Simulation summary

formula  symmetry  system  functional  result  experiment
tetragonal spinel V₂ZnO₄  -  -  optPBE-vdW  density of states within about 0.4 eV of the Fermi level 0.588 states/eV per atom; largest spin moment on one atom 1.563 μB  ordered moment = 0.65 μB (for V, 1.8 K, neutron powder diffraction)
Pt₁₀GeSi₄  #12  copper substituting for platinum (next to 1 Ge, 6 Pt and 3 Si), 5% Cu  r²SCAN+SOC  density of states within about 0.4 eV of the Fermi level 0.257 states/eV per atom  -
Pt₁₆Ni₂Nb₉  #71  close pair  AM05  density of states within about 0.4 eV of the Fermi level 0.596 states/eV per atom  -
D022 Ni₃Mo  -  -  DFT (LDA)  density of states within about 0.4 eV of the Fermi level 0.791 states/eV per atom  -
TaW2MoSi8  C2/m  neutral Ta-on-W antisite, 36-atom cell  HISS  density of states within about 0.4 eV of the Fermi level 0.171 states/eV per atom  -
RhNbSi  #62  neutral niobium-on-rhodium antisite, 24-atom cell  DFT-r2SCAN  density of states within about 0.4 eV of the Fermi level 0.475 states/eV per atom  -
Fe₂YBSi  #107  -  DFT-r2SCAN  density of states within about 0.4 eV of the Fermi level 0.493 states/eV per atom; spin polarisation near the Fermi level 15.95 %; largest spin moment on one atom 2.168 μB  -
Cu₅Au₃  #65  -  HSE12  density of states within about 0.4 eV of the Fermi level 0.197 states/eV per atom  -